DFT results

Crystal & Space group & System & Functional & Result & lab value \\
\hline
InGa2Al2As5 & Cm, No. 8 & (010) facet, 8.2-Å-thick slab & GGA-PBE & ionization potential 5.13 eV & - \\
NiCu5 & C2/m, No. 12 & - & LDA & volume 10.9 Å³/atom & - \\
LaCu2Sn2 & P4/nmm, No. 129 & - & GGA-PBEsol & volume 20.9 Å³/atom & volume 20.94 Å³/atom (diffraction) \\
In3PAsSb & P3m1, No. 156 & - & SevenNet-l3i5 (machine-learned potential) & volume 30.9 Å³/atom & - \\